Y₂Ni₄Al₃ in Cmce, no. 64 by DFT-r2SCAN → imaginary part of the interband dielectric function at 3 eV 11, imaginary part of the interband dielectric function at 5 eV 7.2
Gd₂Si₂O₇ in P2₁/c, no. 14 by r²SCAN shifted to the HSE06 gap → refractive index along the b axis at 589 nm 1.80, refractive index for 589 nm light polarised at an angle of 34° to the a-axis 1.81, principal refractive index at 589 nm (axis inclined 52° to c) 1.82
AgHfSi₂O₇ in C2, no. 5 by DFT-HSE06 → calculated smallest valence-to-conduction band separation at the same k-point 2.18 eV, calculated band gap in the presence of spin-orbit coupling 2.09 eV
Ti3Pt4In in Pmma by DFT-r2SCAN → density of electronic states at ε_F 0.63 per eV per atom
FeZrTe in F-43m, no. 216 by DFT-r2SCAN → ratio of bulk modulus to shear modulus 1.80, speed of longitudinal sound waves 5.59 km s⁻¹, shear sound velocity 3.16 km s⁻¹, Debye velocity 3.51 km s⁻¹, Debye characteristic temperature 395 K, minimal lattice thermal conductivity (k_min) 0.95 W/m·K
CaIr₂Ga₉ in P6/mmm, no. 191 by DFT-r2SCAN → mean atoms-in-molecules (AIM) basin volume for Ca 16.2 Å^3, mean atoms-in-molecules (AIM) basin volume for Ir 21.3 Å^3, mean atoms-in-molecules (AIM) basin volume for Ga 17.9 Å^3
GaPSe₄ in C2/c, no. 15 by r²SCAN+rVV10 shifted to the HSE06 gap → index of refraction at 589 nm for light polarized perpendicular to the ab-plane 2.49, refractive index along the a axis at 589 nm 2.51, refractive index along the b axis at 589 nm 2.82
Tm₂Al₃Si₂ in C2/m, no. 12 by DFT-r2SCAN → mean ε2 over 800–2500 nm (interband only, no Drude term) 32
SrNiIn in C2/m, no. 12 by DFT-r2SCAN → imaginary part of the interband dielectric function at 0.5 eV 60, imaginary part of the interband dielectric function at 0.75 eV 42, imaginary part of the interband dielectric function at 1 eV 31, imaginary part of the interband dielectric function at 1.25 eV 25, imaginary part of the interband dielectric function at 1.5 eV 19, imaginary part of the interband dielectric function at 2 eV 12
CaAuSi in P6₃/mmc, no. 194 by DFT-r2SCAN → L* (CIELAB colour) 76, CIE a* 6, b* value -6, CIELAB chroma 8
NaLiGe4O9 in Pca21 by DFT-r2SCAN → average volume per atom 12 Å³ per atom; vs experiment: volume = 11.57 Å³/atom (diffraction)
AgFeF₄ in Cmcm, no. 63 by r²SCAN+U shifted to the HSE06 gap → refractive index along the a axis at 589 nm 1.65, refractive index along the b axis at 589 nm 1.73, real part of the refractive index for E ∥ c at 589 nm 1.65
LaScAu4In2 in R-3m by DFT-r2SCAN → density of states at the Fermi level with spin-orbit coupling 0.50 per eV per atom
BaPt in P6₃/mmc, no. 194 by DFT-r2SCAN → ρ × λ (worst axis) 51.7 ×10⁻¹⁶ Ω m²
Sr₅CaBr₁₂ in C2/m, no. 12 by r²SCAN+rVV10 shifted to the HSE06 gap → index of refraction at 589 nm for light polarized perpendicular to the ab-plane 1.75, refractive index along the b axis at 589 nm 1.78, refractive index along the a axis at 589 nm 1.78
CsCrUO₆ in P2₁/c, no. 14 by r²SCAN+U → mean Cr spin magnetic moment including the spin polarization it induces 1 μ_B
NaTlW₂O₈ in P2/c, no. 13 by r²SCAN+SOC → SOC-induced valence-band spin splitting 0.00 meV, valence-band spin-splitting constant 0.00 eV Å, conduction-band spin splitting Δ_c 0.00 meV, linear spin-splitting coefficient of the conduction band 0.00 eV Å
Ti2CoIr2CuGa2 in P-4m2 by DFT-r2SCAN → electric field gradient V_zz at Ti -0.46 ×10²¹ V/m², EFG asymmetry (Ti) 0.95, unsigned quadrupole coupling constant (QCC) of Ti 2.72 MHz, maximum titanium nuclear quadrupole resonance (NQR) frequency 0.526 MHz, electric field gradient V_zz at Co 0.15 ×10²¹ V/m², EFG asymmetry (Co) 0.00
LaPd4Bi4 in I4/m by r²SCAN+rVV10 → imaginary part of the interband dielectric function at 3 eV 14, imaginary part of the interband dielectric function at 5 eV 7.8
Hf₂NiSn in P2₁/m, no. 11 by DFT-r2SCAN → Hf 5d orbital occupancy per atom 3.0, occupied Hf 5d band center relative to the Fermi level -2.08 eV, Ni 3d orbital occupancy per atom 8.7, occupied Ni 3d band center relative to the Fermi level -2.52 eV, Sn 5s orbital occupancy per atom 1.3, occupied Sn 5s band center relative to the Fermi level -8.06 eV
Ca₃LaMn₂Ir₂O₁₂ in P1, no. 1 by r²SCAN+U → ΔH_f -2.4 eV/atom
LaBiSb in Cmcm, no. 63 by r²SCAN+rVV10 → imaginary part of the interband dielectric function at 0.5 eV 37, imaginary part of the interband dielectric function at 0.75 eV 29, imaginary part of the interband dielectric function at 1 eV 18, imaginary part of the interband dielectric function at 1.25 eV 14, imaginary part of the interband dielectric function at 1.5 eV 13, imaginary part of the interband dielectric function at 2 eV 18
Pt3Ag in Cmmm by DFT-r2SCAN → imaginary part of the interband dielectric function at 3 eV 10, imaginary part of the interband dielectric function at 5 eV 4.7
Cs₃Tl₃SrBr₈ in R-3m, no. 166 by r²SCAN+rVV10 → average volume per atom 43 Å³ per atom
K6Br2Cl3F in C2/m by r²SCAN+rVV10 → electric field gradient V_zz at Br 1.58 ×10²¹ V/m², EFG asymmetry (Br) 0.03, unsigned quadrupole coupling constant (QCC) of Br 11.8 MHz, maximum bromine nuclear quadrupole resonance (NQR) frequency 5.91 MHz, electric field gradient V_zz at F 0.61 ×10²¹ V/m², EFG asymmetry (F) 0.95
RuBe₂ in P6₃/mmc, no. 194 by DFT-r2SCAN → Ru 4d orbital occupancy per atom 7.1, occupied Ru 4d band center relative to the Fermi level -3.19 eV
KZrSe2F in P21/m by r²SCAN+rVV10 → energy above hull (E_hull) 0.0 meV/atom, E_coh 4.89 eV/atom, ρ_calc 4.12 g/cc
Ba₂MgAgAu in P4/nmm, no. 129 by DFT-r2SCAN → real part of the dielectric function at 633 nm -15, imaginary part of the dielectric function at 633 nm 10
YBi₂O₄F in P4/mmm, no. 123 by DFT-r2SCAN → electron effective mass 0.29 mₑ
La₂FeGe₂ in C2/m, no. 12 by DFT-r2SCAN → modulus of rigidity 39.0 GPa, Young's modulus of elasticity 97.6 GPa, transverse contraction ratio 0.25, ρ_calc 6.65 g/cc, bulk modulus under hydrostatic loading 65.2 GPa, universal anisotropy factor A_U 0.37
KGaSnS₄ in P-1, no. 2, recoil-free γ-ray resonance absorption by tin-119 by r²SCAN+rVV10 → average Mössbauer isomer shift (IS) referenced to CaSnO₃ or SnO₂ 1.36 mm/s
MgFe₂Pt₉ in P4/mmm, no. 123 by DFT-r2SCAN → unscreened plasma frequency 3.81 eV, r.m.s. Fermi speed 3.43 ×10⁵ m/s, λ × ρ_0 12.9 ×10⁻¹⁶ Ω m², minimum plasma frequency 2.41 eV, maximum Drude plasma frequency 4.35 eV, resistivity–mean free path product along the best axis 10.1 ×10⁻¹⁶ Ω m²